tungsten, substitutional cerium (Ce_W), sublattice concentration 1/32 by BEEF-vdW → near-Fermi-level density of states (DOS, window half-width ≈ 0.4 eV) 0.530 states/eV per atom
tetragonal MoTaN (P4/nmm), antimony at the tantalum position (Sb_Ta), sublattice concentration 1/8 by PBEsol → near-Fermi-level density of states (DOS, window half-width ≈ 0.4 eV) 0.300 states/eV per atom
cubic GaFe₂Ti (Fm-3m) by r2SCAN (remark: doubtful) → atomic volume 13.2 Å3/atom; vs expt.: volume = 12.54 Å³/atom (diffraction)
trigonal Y₂SSeH₂ (P-3m1), (11-20) surface plane, slab thickness = 5.6 Å by SG4 (remark: doubtful: it includes the strain energy of another functional's geometry) → surface energy 1.23 J m-2
monoclinic Al₄Ga₄NP₇ (Cm), neutral phosphorus vacancy (V_P) (site 3 of 7), 32-atom supercell, elemental reference states by PBEsol → formation energy E_f 2.85 eV
tetragonal AgPd₅P (P4/mmm), platinum at the silver position (Pt_Ag), sublattice concentration 1/4 by rMS-RPBEl → near-Fermi-level density of states (DOS, window half-width ≈ 0.4 eV) 0.576 states/eV per atom
monoclinic PdNi₂Si₄ (Cm) by MACE-MPA-0 (machine-learned potential) → atomic volume 14.0 Å3/atom
trigonal In₃AgAuPtY₃ (P3) by HISS → near-Fermi-level density of states (DOS, window half-width ≈ 0.4 eV) 0.331 states/eV per atom
monoclinic SnMn₄O₈ (C2/m) by PBEsol+DMFT (remark: not the ground state) → maximum long-time d-shell magnetic moment in the paramagnetic phase 3.910 μ_B, largest instantaneous d-electron local moment 3.991 μ_B
cubic AuNi₄Sc (F-43m), zinc at the nickel position (Zn_Ni), 25% Zn substitution by HSEsol → near-Fermi-level density of states (DOS, window half-width ≈ 0.4 eV) 0.398 states/eV per atom
Pt2PdB (Cmcm) by PBEsol → atomic volume 13.1 Å3/atom
CrF5 (Pbcm) by LDA+U → maximum local spin moment 1.033 μ_B